At the PBE level, a C substitutional on B (C_B) in Mo3B2 (#127) (1 in 12) shows a mean density of states in a window of roughly ±0.4 eV centred on EF of 0.539 states/eV per atom.

At the HSE06@PBE level, a (0001)-oriented surface of phenacite-type Ge3N4 (7.7 Å film) shows an electron affinity χ of 4.87 eV.

According to HSE06@PBE, a 2D sheet of HfPtS2Se2 (#6) (1 layer) has a calculated bandgap energy of 1.24 eV.

At the PBEsol level, the (001) surface of TiO2(B) (C2/m) (12.7 Å film) shows an ionization potential (IP) of 7.00 eV. Experiment gives TiO2 (P42/mnm) an ionisation energy of 7.57 eV (single crystal, (001) face, UPS work function plus XPS valence-band edge).